Computed values

When NaCl-type SZr is calculated with GGA-PBEsol, the mean atomic volume is 17.3 Å³ per atom. In experiments on SZr (P4/nmm), the volume is 19.88 Å³/atom (diffraction). We ran HSE06@PBE on Al2AsGaP2 [No. 156] ([11-20] axis strained by +2%, remaining dimensions unchanged) and found that its theoretical band gap E_g is 1.82 eV. We ran rigid-ion Morse (force field) on SrCaTi2O6 [I-42m] and found that its mean atomic volume is 11.7 Å³ per atom. We ran GW (G0W0@PBE) on HLi [No. 225] and found that its theoretical band gap E_g is 4.85 eV. We ran GGA-PBEsol on CMg2Na2S [No. 99] and found that its effective mass of electrons is 0.17 m_0. We ran WC on MnFe2 [P-3m1] (-1.5% biaxial strain in the (0001) plane) and found that its DOS within ~0.2 eV of E_F is 1.301 states/eV per atom, its average Fermi velocity is 2.681 10⁵ m/s, its spin polarisation near the Fermi level is 51.46 % and its maximum atom-resolved spin moment is 2.028 μB. When MoO4W [No. 65] is calculated with GGA-PBEsol, the mean atomic volume is 10.9 Å³ per atom. When 1T-NiTe2 [P-3m1] is calculated with DFT-LDA (remark: without LO-TO splitting), the highest phonon wavenumber at q = 0 (without LO–TO splitting) is 226 cm^-1. When K2Se3 [No. 36] is calculated with GGA-PBEsol, the theoretical band gap E_g is 0.63 eV. When AgAu2 [No. 194] is calculated with GGA-PBEsol, the mean atomic volume is 17.1 Å³ per atom. When zinc-blende CdTe (uniaxially strained by -0.8% along [001]) is calculated with PW91, the mean atomic volume is 36.2 Å³ per atom. Experiment gives unstrained CdTe (F-43m) a volume of 34.01 Å³/atom (diffraction). We ran LAK on Au3Co3Sn2 [No. 160] and found that its magnetization M is 0.72 μB/atom. We ran GGA-PBE on BaDyO6SbSr [No. 216] and found that its mean atomic volume is 15.2 Å³ per atom. We ran GGA-PBEsol on Li2MnO2 [P-3m1] (+1.5% uniaxial strain along [0001], other dimensions held) and found that its magnetization M is 1.00 μB/atom. When HfSi2Zr [No. 123] is calculated with PET-MAD-S 1.6 (machine-learned potential), the stiffness matrix element C44 is 13.45 GPa, the Poisson's ratio (Hill) is 0.342, the longitudinal wave velocity of the polycrystalline aggregate is 5.084 km s⁻¹, the S-wave velocity of the polycrystalline material is 2.494 km s⁻¹ and the elastic-constant Debye temperature T_D is 311.8 K. We ran PET-MAD-S 1.6 (machine-learned potential) on SSiZr [No. 129] ([100] axis strained by +1.6%, remaining dimensions unchanged) (remark: without LO-TO splitting) and found that its highest phonon wavenumber at q = 0 (without LO–TO splitting) is 317 cm^-1. Experiment gives unstrained SSiZr (tetragonal PbFCl-type, P4/nmm) a highest zone-centre phonon of 347 cm⁻¹ (single crystal, 300 K, Raman spectroscopy).